Calculated properties

compound, theory, polycrystalline shear modulus G [GPa], tensile modulus (isotropic) [GPa], isotropic Poisson's ratio, elastic stiffness coefficient c11 [GPa], elastic stiffness coefficient c12 [GPa], elastic stiffness coefficient c13 [GPa], expt.
B1 LiH, optB88-vdW, 42.7, 91.6, 0.0721, 79.5, 13.8, 13.8, "shear modulus 35.6 GPa (polycrystal, 298 K, 7Li isotope, ultrasound), Young's modulus 79.3 GPa (polycrystal, 298 K, 7Li isotope, Voigt average of single-crystal constants, ultrasound), Poisson's ratio 0.106 (isotropic average of measured elastic constants), C11 63.6 GPa (single crystal, ultrasonic sound velocity), C12 14.93 GPa (single crystal, 298 K, 7Li isotope, adiabatic)"